According to DFT-PBEsol, Ag2 Si1 Te3 (P2₁/c) has a V/N of 27.9 Å³ per atom.

At the DFT-r2SCAN level, Hg2 O1 Rb4 (C2/m) shows a V/N of 38.6 Å³ per atom.

At the MEAM (force field) level, Co4 Fe1 Ni2 (Cm) shows a V/N of 11.2 Å³ per atom.

At the DFT-r2SCAN level, MgLu2TiO6 (R-3) shows a V/N of 11.4 Å³ per atom.

At the optB88-vdW level, sodium monoxide (P4₂/mnm) shows a V/N of 16.9 Å³ per atom. Experiment gives Na2O (Fm-3m) a volume of 14.25 Å³/atom (diffraction).

At the SevenNet-l3i5+D3(BJ) (machine-learned potential) level, F8 Mg1 Y2 (C2/m) shows a V/N of 13.2 Å³ per atom.

At the PET-MAD-S 1.6 (machine-learned potential) level, C4 Hf1 W2 Zr1 (C2/m) shows a V/N of 11.4 Å³ per atom.

According to DFT-HSE06, C1 Cu1 Y1 (P4₂/mmc) has a V/N of 15.9 Å³ per atom.

At the PET-MAD-S 1.6 (machine-learned potential) level, As1 Ba2 Ga1 Sn1 (P2₁/m) shows a V/N of 36.1 Å³ per atom.

At the r²SCAN+SOC level, Ge1 Nb5 (Cmmm) shows a V/N of 17.5 Å³ per atom.

At the DFT-r2SCAN level, Be2Zn2STe3 (Pmm2) shows a V/N of 23.2 Å³ per atom.

According to DFT-PBEsol, Pd1 Si2 Ti2 (P4/mbm) has a V/N of 14.5 Å³ per atom.

According to MACE-MPA-0 (machine-learned potential), Ba2 O6 Ta1 Zr1 (Fm3̄m) has a V/N of 14.8 Å³ per atom.

At the HISS level, In2 La4 O1 (I4/mmm) shows a V/N of 30.4 Å³ per atom.

According to DFT-r2SCAN, S3 Sc4 Se1 Te1 (P1̄) has a V/N of 21.6 Å³ per atom.

According to GFN1-xTB (tight binding), C6 Ge1 Si3 (Cm) has a V/N of 10.4 Å³ per atom.

According to DFT-HSE06, germylpotassium (P2₁/m) has a V/N of 17.3 Å³ per atom.

At the DFT-r2SCAN level, Co1 Ir3 Mo12 (Fm3̄) shows a V/N of 15.2 Å³ per atom.

At the DFT-r2SCAN level, barium metatitanate (Amm2) shows a V/N of 13.1 Å³ per atom. Experimentally, BaTiO3 (Amm2) has a volume of 12.87 Å³/atom (diffraction).

According to PET-MAD-S 1.6 (machine-learned potential), Pb8Te (I4/mmm) has a V/N of 31.3 Å³ per atom.

According to DFT-r2SCAN, Cu2 Ir2 O5 S1 (Cm) has a V/N of 12.5 Å³ per atom.

At the PET-OMat-S (machine-learned potential) level, Ir2 Mg1 Ru2 Sc3 Zn4 (Cm) shows a V/N of 15.9 Å³ per atom.

According to DFT-PBEsol, C1 Ge3 Si9 Sn1 (Cm) has a V/N of 19.5 Å³ per atom.

According to MACE-MPA-0 (machine-learned potential), Ir2 Ti1 V1 Y1 (F222) (remark: doubtful: it relaxed to a cell whose proportions differ from the given one's by over 8%) has a V/N of 18.7 Å³ per atom.